Computed values

According to DFT-PBE, GeGa2Te4 [I-4m2] has a volume of 28 Å³/atom. According to AM05, Y4Pd4SiBi [P4/m] has a density of states within about 0.2 eV of the Fermi level of 0.593 states/eV per atom. According to DFT-PBEsol, the lithium zinc telluride Li2Zn3Te4 [P-43m] (+0.8% (111) biaxial strain) has a volume of 26 Å³/atom. According to DFT-r2SCAN, intermetallic MgHf [R-3m] has a volume of 22 Å³/atom. According to PBE+D3(BJ), TaMoAs2I2 [Cm] (+2% [010] uniaxial strain) (remark: doubtful) has a density of states within about 0.2 eV of the Fermi level of 0.383 states/eV per atom. According to DFT-PBE, an atomically thin sheet of tantalum selenide TaSe2 has a density of states within about 0.2 eV of the Fermi level of 0.810 states/eV per atom and a mean in-plane Young's modulus of the sheet of 87.25 N/m. At the DFT-PBEsol level, the lanthanum lutetium scandium oxide La2LuScO6 [P-6m2] (remark: without LO-TO splitting) shows a highest zone-center phonon of 645 cm-1. At the CHGNet 0.3.0 (machine-learned potential) level, Y2Fe2O3S3 [P-4m2] (remark: without LO-TO splitting) shows a highest zone-center phonon of 608 cm-1. At the DFT (LDA) level, an atomically thin sheet of SnSb2Te4 shows an ionization potential of 5.1 eV. At the DFT-PBEsol level, K2TaNbO6 [P4mm] shows a calculated band gap of 1.6 eV. In experiments on KTa0.5Nb0.5O3 (alloy), the band gap is 3.6 eV. According to DFT (LDA), 2H delafossite CuGaO2 has a shear modulus (Hill average) of 66.83 GPa, a Young's modulus (Hill average) of 178.9 GPa, an elastic constant C13 of 121.8 GPa, an elastic constant C33 of 549.0 GPa and an elastic constant C44 of 32.21 GPa. At the DFT-PBE level, intermetallic Ni3Ga2Sn2 [Cm] shows a shortest distance from Ni to its first shell of neighbours of 2.456 Å and a longest distance from Ni to its first shell of neighbours of 2.793 Å. At the DFT-PBEsol level, Al4SbAs3 [P-43m] shows a lowest optical phonon at the zone centre (negative if imaginary) of 78.24 cm⁻¹. According to DFT-PBE, intermetallic Fe2Ni [P-3m1] (-1.2% (0001) biaxial strain) (remark: doubtful) has an energy relative to the unstrained cell of 4.574 meV/atom. At the DFT (LDA) level, Pd2Si [Fm-3m] shows a volume of 15 Å³/atom. Experiment gives Pd2Si (P-62m) a volume of 13.94 Å³/atom (diffraction). At the DFT-r2SCAN level, In2Ga2SeTe3 [Fmm2] (+3% (100) biaxial strain) shows a lattice constant a of 6.995 Å, a lattice constant b of 12.11 Å, a lattice constant c of 11.98 Å, a density of 5.439 g/cm³, a mean distance to the nearest neighbour of 2.845 Å and a shortest distance from In to its first shell of neighbours of 2.602 Å. According to PET-OMat-S (machine-learned potential), CrB-type CaSi [Cmcm] (under 2 GPa) has a lowest optical phonon at the zone centre (negative if imaginary) of 156.9 cm⁻¹. According to DFT-PBEsol, MnP-type NiSi [Pnma] has a formation energy of -0.6 eV/atom. Measurements on it find a formation enthalpy of -89.6 kJ/mol (298 K). According to revPBE, the lead cadmium telluride PbCdTe2 [R-3m] has a volume of 33 Å³/atom. At the DFT (LDA) level, the silver bromide AgBr [Fm-3m] shows a volume of 22 Å³/atom. In experiments on it, the volume is 24.04 Å³/atom (diffraction). According to DFT-r2SCAN, monoclinic HfO2 [P2_1/c] (remark: doubtful: it includes the strain energy of another functional's geometry) has a formation energy of -3.8 eV/atom. Experiment gives it a formation enthalpy of -1113 kJ/mol (monoclinic, 298 K). According to DFT-PBE, tetragonal PbTiO3 (+0.5% (001) biaxial strain) has a lowest optical phonon at the zone centre (negative if imaginary) of 94.74 cm⁻¹, a mean electronic relative permittivity of 6.175, a long-wavelength refractive index (mean over directions) of 2.485 and a birefringence (extraordinary less ordinary index) of -0.071. In experiments on unstrained PbTiO3 (P4mm), the electronic permittivity is 6.25. In experiments on unstrained PbTiO3 (tetragonal, P4mm), the refractive index is 2.75 (at 589 nm). According to GFN1-xTB (tight binding), NbWS2Se2 [P3m1] has a density of states within about 0.2 eV of the Fermi level of 0.769 states/eV per atom. At the DFT (LDA) level, SrCuOS [Pmmm] (remark: doubtful) shows a density of states within about 0.2 eV of the Fermi level of 0.323 states/eV per atom. According to DFT-PBE, the copper gallium chromium sulfide CuGaCr4S8 [F-43m] (+1% [111] uniaxial strain) (remark: doubtful) has a mean transverse strain of -0.302 %. At the SevenNet-l3i5 (machine-learned potential) level, the hafnium niobium oxide HfNb3O8 [P-42m] shows a lowest optical phonon at the zone centre (negative if imaginary) of 56.41 cm⁻¹. At the CHGNet 0.3.0 (machine-learned potential) level, kesterite-type MgCu2SnS4 (-0.75% [001] uniaxial strain) shows a volume of 21 Å³/atom. According to DFT-r2SCAN, the lead mercury tin telluride Pb2HgSn2Te5 [P4mm] (-1% (001) biaxial strain) has a volume of 31 Å³/atom. According to DFT-PBEsol, intermetallic CoAg [P-6m2] (-1% (11-20) biaxial strain) has a density of states within about 0.2 eV of the Fermi level of 1.178 states/eV per atom, a mean Fermi velocity of 2.945 10⁵ m/s, a spin polarisation near the Fermi level of -74.29 %, a largest spin moment on one atom of 1.734 μB and a mean in-plane stress, positive in tension of -2.461 GPa. According to DFT (LDA), intermetallic SrNi5 [P6/mmm] (remark: doubtful) has a volume of 13 Å³/atom. At the AM05 level, LaCuOSe [P4/nmm] (under biaxial strain of -1.5% in the (110) plane, other dimensions fixed) (remark: doubtful) shows an electron effective mass of 0.43 m_e. According to DFT-PBEsol, Zn2SnGeO6 [R3] has a volume of 10 Å³/atom.